DFT results

Compound	Space group	Case	Theory	Remark	Result	measured
SrSnO₂S	P4/mmm, tetragonal	under 3 GPa	PBE	doubtful	density of states N(E) averaged over approximately E_F ± 0.2 eV 0.042 states/eV per atom	-
CdZnW₂O₈	P2, monoclinic	ε_[100] = +2.4%, uniaxial	PBEsol	-	atomic volume 12 Å³ per atom	-
CuZr	R-3m	-	PBEsol	-	atomic volume 17 Å³ per atom	-
SrPbHfTiO₆	Pm, monoclinic	under 6 GPa	optB88-vdW	doubtful	average electron effective mass 1.41 m_0	-
Y3CdAlS7	P63	+1.5% biaxial strain in the (0001) plane, other dimensions held	PBE0@PBE	-	computed E_g (direct) 4.091 eV	-
SiC3	P-4m2	-	PBEsol	-	atomic volume 8 Å³ per atom	-
wurtzite BeO	P63mc	+3.38% shear strain between [0001] and [11-20]	HSE06	-	computed E_g (direct) 9.427 eV	unstrained BeO (P63mc): band gap 10.6 eV
SnPtS₄	C2/m, monoclinic	-	r2SCAN+rVV10	-	atomic volume 21 Å³ per atom	-
WMoS₃Se	P3m1, trigonal	(0001) in-plane biaxial strain of +1.5%	PBE+D3(BJ)	-	energy difference ΔE with respect to the unstrained lattice 6.476 meV atom⁻¹; ⟨σ_∥⟩ (tension positive) 3.918 GPa	-
RbCdNiF₆	Imma, orthorhombic	-	PBE+U	-	atomic volume 15 Å³ per atom	-
Zn₆S₂Se₃Te	P3m1, trigonal	-	LDA	-	incompressibility 71 GPa	-
PdNiIn₃	P3m1, trigonal	+1.5% [112̄0] uniaxial strain, lateral dimensions fixed	WC	-	density of states N(E) averaged over approximately E_F ± 0.2 eV 0.315 states/eV per atom	-
ordered CdS₀.₅Se₀.₅	P3m1, trigonal	-	LDA	-	computed E_g 0.4 eV	-
CdHgSeTe	Pmm2, orthorhombic	-	RPBE	doubtful: it includes the strain energy of another functional's geometry	energy per atom referenced to the I4̄m2 structure -5.14 meV atom⁻¹	-
WZ indium phosphide	-	-	PBEsol	-	cell length a 4.142 Å; length of lattice vector c 6.799 Å; density 4.792 g/cc; mean NN distance 2.539 Å; minimum first-shell coordination distance d_min of In 2.539 Å; maximum distance from In to its first-shell neighbors 2.547 Å	InP (P63mc): a = 4.142, c = 6.801 Å (nanostructure, X-ray diffraction); InP (cubic, F-43m): density 4.79 g/cm³
CuCr₄AlTe₈	F4̄3m, cubic	ε_[110] = +1.2%, uniaxial	PBE	-	maximum site-projected spin moment 2.977 μB; energy difference ΔE with respect to the unstrained lattice 0.688 meV atom⁻¹; uniaxial normal stress (compression negative) 0.702 GPa	-
24R-silicon carbide	R3m, rhombohedral	-	GFN1-xTB (tight binding)	-	reciprocal of the direction-averaged inverse hole effective mass 0.923 m_0	SiC (phase not stated): hole mass 1 m_e (mean value)
ordered Ge₀.₂₅Si₀.₇₅O₂	Cmmm, orthorhombic	(001) in-plane biaxial strain of +1.6%	HSE06@PBE	-	computed E_g (direct) 5.723 eV	-
ordered In₀.₅Al₀.₅Sb	P3m1, trigonal	ε_[112̄0] = -0.75%, uniaxial	PBEsol	-	atomic volume 32 Å³ per atom	-
Sr₂SnTiO₆	P4/mmm, tetragonal	initially P4mm	PBE	doubtful: it includes the strain energy of another functional's geometry	energy per atom referenced to the P4/mmm structure -0.02 meV atom⁻¹	-
Hf₃Ge	Pm3̄n, cubic	-	PET-OMat-S (machine-learned potential)	-	longitudinal wave velocity of the polycrystalline aggregate 3.630 km/s; polycrystalline transverse sound velocity 1.875 km/s; θ_D from the mean sound velocity 229.9 K	-
CdMnO₃	I4/mcm, tetragonal	-	PBE	doubtful: the gap is so narrow that the bands may be inverted	reciprocal of the direction-averaged inverse hole effective mass 2.404 m_0	-
AgBF4	Cmcm	on the lattice of NaBF4	HSE06	-	computed E_g 5.3 eV	-
wurtzite gallium antimonide	P6₃mc, hexagonal	ε_[112̄0] = +1.2%, uniaxial	PBEsol	-	energy difference ΔE with respect to the unstrained lattice 0.877 meV atom⁻¹; uniaxial normal stress (compression negative) 0.920 GPa	-